First-principles data

Calculations on In5P3S3 in Cm, no. 8 with G0W0@HSE06 yield a minimum direct energy gap Eg from HSE06-based G₀W₀ of 2.13 eV and a smallest vertical gap relative to the band gap Eg, both from HSE06-based G₀W₀ of 0.00 eV. With G0W0@HSE06, we obtain for wolframite-type magnesium tungstate a minimum direct energy gap Eg from HSE06-based G₀W₀ of 5.78 eV and a smallest vertical gap relative to the band gap Eg, both from HSE06-based G₀W₀ of 0.05 eV. As measured, it has a band gap of 4.06 eV (wolframite, monoclinic). With G0W0@HSE06, we obtain for BaNb2O3(AsO4)2 in R-3m, no. 166 a minimum direct energy gap Eg from HSE06-based G₀W₀ of 4.62 eV and a smallest vertical gap relative to the band gap Eg, both from HSE06-based G₀W₀ of 0.00 eV. With G0W0@HSE06, we obtain for Cs2AgAlF6 in R-3m a minimum direct energy gap Eg from HSE06-based G₀W₀ of 7.85 eV and a smallest vertical gap relative to the band gap Eg, both from HSE06-based G₀W₀ of 0.03 eV. With G0W0@HSE06, we obtain for Ba2TeF2 in I4/mmm, no. 139 a minimum direct energy gap Eg from HSE06-based G₀W₀ of 4.32 eV and a smallest vertical gap relative to the band gap Eg, both from HSE06-based G₀W₀ of 0.03 eV. With G0W0@HSE06, we obtain for Cd4Se3S in P-43m, no. 215 a minimum direct energy gap Eg from HSE06-based G₀W₀ of 2.07 eV and a smallest vertical gap relative to the band gap Eg, both from HSE06-based G₀W₀ of 0.00 eV. Calculations on CdBe2Se3 in Cc with G0W0@HSE06 yield a minimum direct energy gap Eg from HSE06-based G₀W₀ of 3.97 eV and a smallest vertical gap relative to the band gap Eg, both from HSE06-based G₀W₀ of 0.00 eV. With G0W0@HSE06, we obtain for cubic indium oxide a minimum direct energy gap Eg from HSE06-based G₀W₀ of 3.34 eV and a smallest vertical gap relative to the band gap Eg, both from HSE06-based G₀W₀ of 0.00 eV. In the lab, it shows a band gap of 2.8 eV (cubic). With G0W0@HSE06, we obtain for Mg2TeSe in P-4m2 a minimum direct energy gap Eg from HSE06-based G₀W₀ of 3.83 eV and a smallest vertical gap relative to the band gap Eg, both from HSE06-based G₀W₀ of 0.00 eV. Calculations on Cd3Se2S in Cc, no. 9 with G0W0@HSE06 yield a minimum direct energy gap Eg from HSE06-based G₀W₀ of 2.18 eV and a smallest vertical gap relative to the band gap Eg, both from HSE06-based G₀W₀ of 0.00 eV. With G0W0@HSE06, we obtain for K2Ca3Br8 in C2/m, no. 12 (start: HSE06) a minimum direct energy gap Eg from HSE06-based G₀W₀ of 7.81 eV and a smallest vertical gap relative to the band gap Eg, both from HSE06-based G₀W₀ of 0.09 eV. Calculations on MgHgSe2 in I-42d, no. 122 with G0W0@HSE06 yield a minimum direct energy gap Eg from HSE06-based G₀W₀ of 2.22 eV and a smallest vertical gap relative to the band gap Eg, both from HSE06-based G₀W₀ of 0.00 eV. With G0W0@HSE06, we obtain for AlV3O9 in C2/c, no. 15 a minimum direct energy gap Eg from HSE06-based G₀W₀ of 4.92 eV and a smallest vertical gap relative to the band gap Eg, both from HSE06-based G₀W₀ of 0.00 eV. Calculations on Ga2Al4O9 in C2/m, no. 12 (start: HSE06) with G0W0@HSE06 yield a minimum direct energy gap Eg from HSE06-based G₀W₀ of 7.30 eV and a smallest vertical gap relative to the band gap Eg, both from HSE06-based G₀W₀ of 0.06 eV. With G0W0@HSE06, we obtain for YSb3S6 in P2_1/m, no. 11 a minimum direct energy gap Eg from HSE06-based G₀W₀ of 1.97 eV and a smallest vertical gap relative to the band gap Eg, both from HSE06-based G₀W₀ of 0.00 eV. With G0W0@HSE06, we obtain for Be2SeS in P-4m2, no. 115 a minimum direct energy gap Eg from HSE06-based G₀W₀ of 4.59 eV and a smallest vertical gap relative to the band gap Eg, both from HSE06-based G₀W₀ of 0.22 eV. With G0W0@HSE06, we obtain for Pt4SeS3 in P-4m2, no. 115 a minimum direct energy gap Eg from HSE06-based G₀W₀ of 1.70 eV and a smallest vertical gap relative to the band gap Eg, both from HSE06-based G₀W₀ of 0.00 eV. With G0W0@HSE06, we obtain for scheelite-type barium tungstate a minimum direct energy gap Eg from HSE06-based G₀W₀ of 7.73 eV and a smallest vertical gap relative to the band gap Eg, both from HSE06-based G₀W₀ of 0.06 eV. Calculations on Ga3AlN4 in Pm, no. 6 with G0W0@HSE06 yield a minimum direct energy gap Eg from HSE06-based G₀W₀ of 4.43 eV and a smallest vertical gap relative to the band gap Eg, both from HSE06-based G₀W₀ of 0.00 eV. Measurements on Ga3AlN4 (alloy, P63mc) find a band gap of 3.95 eV (film, 106 nm, 300 K, spectroscopic ellipsometry). With G0W0@HSE06, we obtain for AlTa3O9 in P-6c2, no. 188 a minimum direct energy gap Eg from HSE06-based G₀W₀ of 7.38 eV and a smallest vertical gap relative to the band gap Eg, both from HSE06-based G₀W₀ of 0.22 eV. Calculations on Rb2LiVS4 in Fddd, no. 70 with G0W0@HSE06 yield a minimum direct energy gap Eg from HSE06-based G₀W₀ of 3.47 eV and a smallest vertical gap relative to the band gap Eg, both from HSE06-based G₀W₀ of 0.00 eV. With G0W0@HSE06, we obtain for BaAlF5 in P212121 (start: HSE06) a minimum direct energy gap Eg from HSE06-based G₀W₀ of 12.95 eV and a smallest vertical gap relative to the band gap Eg, both from HSE06-based G₀W₀ of 0.00 eV. Calculations on chalcopyrite copper gallium telluride with G0W0@HSE06 yield a minimum direct energy gap Eg from HSE06-based G₀W₀ of 1.48 eV and a smallest vertical gap relative to the band gap Eg, both from HSE06-based G₀W₀ of 0.00 eV. Experimentally, it has a band gap of 1.23 eV (chalcopyrite). Calculations on Cd4TeSeS2 in I-42m, no. 121 with G0W0@HSE06 yield a minimum direct energy gap Eg from HSE06-based G₀W₀ of 2.04 eV and a smallest vertical gap relative to the band gap Eg, both from HSE06-based G₀W₀ of 0.00 eV.